Calculated properties

compound  symmetry  case  lab value  theory  remark  result
In2Al2Ga4As5N3  Pm  -  -  GGA-PBEsol  -  volume per atom 18.7 Å^3/atom
cubic perovskite SnBaO3  -  aluminum-on-tin substitution (Al_Sn), on 1 of 8 sublattice sites  -  GGA-PBE  doubtful  substitution energy -1.28 eV
TaScC2  R-3m, #166  sulfur-on-carbon substitution (S_C), on 1 of 14 sublattice sites  -  r²SCAN  -  D(E) averaged from about 0.4 eV below to about 0.4 eV above EF 0.141 states/eV per atom
SnHf3S4Se4  -  2D sheet  -  DFT-LDA  doubtful: it includes the strain energy of another functional's geometry  ΔE_mix vs. isostructural 2D HfSSe and 2D SnSSe 35.07 meV/atom
W6C5  C2/m, #12  (010) surface, 9.1-Å-thick slab  -  GGA-PBE  -  D(E) averaged from about 0.2 eV below to about 0.2 eV above EF 0.453 states/eV per atom
Si5C2Ge3  Cm  B substituting for Si (site 2 of 5), 1 in 15  -  GGA-PBE  -  substitution energy 1.15 eV
GaAlSb2  P-4m2  -  -  GGA-PBE  -  elastic stiffness coefficient c44 36.56 GPa; Voigt-Reuss-Hill Poisson ratio ν_VRH 0.248; longitudinal wave velocity of the polycrystalline aggregate 4.305 km s⁻¹; transverse sound velocity vt of the polycrystalline aggregate 2.493 km s⁻¹; Debye temperature from elastic constants 265.2 K
MnP-type CrP  Pnma, #62  (001) surface, 11.9-Å-thick slab  -  GGA-PBEsol  doubtful  work function φ 4.93 eV
Co3Se4  -  (001) film, about 11 Å thick, with S for the outermost Se  -  r²SCAN  -  work function φ 5.36 eV
VMoWS6  Cm, #8  2D sheet, 1-layer-thick film  -  r²SCAN+rVV10  -  D(E) averaged from about 0.2 eV below to about 0.2 eV above EF 0.376 states/eV per atom
GeTe  Ibam, #72  2D sheet, number of layers: 2  -  rev-vdW-DF2  -  valence band maximum below the vacuum level 4.88 eV
Si3CSn2  Imm2, #44  (010) surface, 5.9-Å-thick slab  -  GGA-PBEsol  -  D(E) averaged from about 0.2 eV below to about 0.2 eV above EF 0.742 states/eV per atom
Nb3Ta2HfN6  Pm, #6  zirconium-on-niobium substitution (Zr_Nb) (site 1 of 3), on 1 of 6 sublattice sites  -  GGA-PBEsol  -  substitution energy -1.10 eV
Ti3Ta2NbC6  C2/m  -  -  r²SCAN  -  D(E) averaged from about 0.4 eV below to about 0.4 eV above EF 0.296 states/eV per atom
Sn3Se3S2O  -  2D sheet  -  HSE03  doubtful: it includes the strain energy of another functional's geometry  ΔE_mix vs. isostructural 2D Sn3Se4S2 and 2D Sn3S2O4 50.76 meV/atom
MnCdCl4  P2/m, #10  -  -  HSE  -  net magnetic moment μ 0.83 μ_B/atom
AlSr3N3  P6_3/m, #176  -  -  PET-OMat-S (machine-learned potential)  -  volume per atom 19.6 Å^3/atom
MgGeO3  C2/m, #12  -  MgGeO3 (Pbca): optical gap = 5.68 eV (polycrystal, 295 K, diffuse reflectance)  GGA-PBEsol  -  calculated Eg 2.64 eV
SnC  P6_3mc, #186  neutral tin on the carbon site (Sn_C) (site 1 of 3), Sn-rich case, periodic cell with 48 atoms  -  r²SCAN  -  ΔEf 4.98 eV
LaRbCl4  R-3m, #166  (11-20) surface, 7.6-Å-thick slab  -  PBE0@PBE  doubtful  calculated Eg 8.37 eV
InAuTe2  R3m, #160  -  -  PET-OMAD-S (machine-learned potential)  -  E_form -0.12 eV/atom
ordered Ge0.75Si0.25O2  C2/m, #12  -  -  WC  -  E_form -1.97 eV/atom
K2NiF4-type CdCs2Cl4  -  (100) surface, 13.4-Å-thick slab  -  HSE  -  valence band maximum below the vacuum level 6.87 eV
orthorhombic NiGe  -  -  -  r²SCAN  -  D(E) averaged from about 0.2 eV below to about 0.2 eV above EF 0.276 states/eV per atom